trigonal tellurium in P3_121 was studied in PBE+D3(BJ), where its volume equals 31.9 Å³ per atom. In the lab, it shows a volume of 33.99 Å³/atom (diffraction). Within revPBE, WC-type molybdenum monocarbide(11-20) surface (t_film = 8.8 Å) is found to have a N(E) within ~0.2 eV of E_F of 0.463 states/eV per atom. Within GGA-PBEsol, Ta incorporated on the Os sublattice in pyrite-type osmium(IV) sulfide (with 25% tantalum) (remark: doubtful) is found to have a total spin moment m_s of the cell of 0.000 Bohr magnetons and a maximum spin magnetic moment on a single atom of 0.000 Bohr magnetons. Within r²SCAN, scheelite-type zirconium orthogermanate(001) surface (t_film = 10.5 Å) is found to have a calculated E_g^dir of 4.493 eV. A freestanding sheet of gallium monosulfide in R-3m (2-layer) was studied in HSE06@PBE, where its valence band maximum below the vacuum level equals 6.40 eV. Experimentally, GaS (P63/mmc) has an ionisation energy of 6.5 eV. Within LDA, face-centered cubic metallic silver is found to have a volume of 16.1 Å³ per atom. Experiment gives it a volume of 17.06 Å³/atom (diffraction). Within GGA-PBEsol, ordered W0.5Mo0.5Si2(100) surface in Cmmm (t_film = 6.7 Å) is found to have a N(E) within ~0.2 eV of E_F of 0.615 states/eV per atom. Pd4TeSe3S4 in P1 was studied in GGA-PBE (remark: doubtful: it includes the strain energy of another functional's geometry), where its enthalpy of mixing ΔH_mix from the Pca21 end members PdSeS and PdTeS equals 6.424 meV/atom.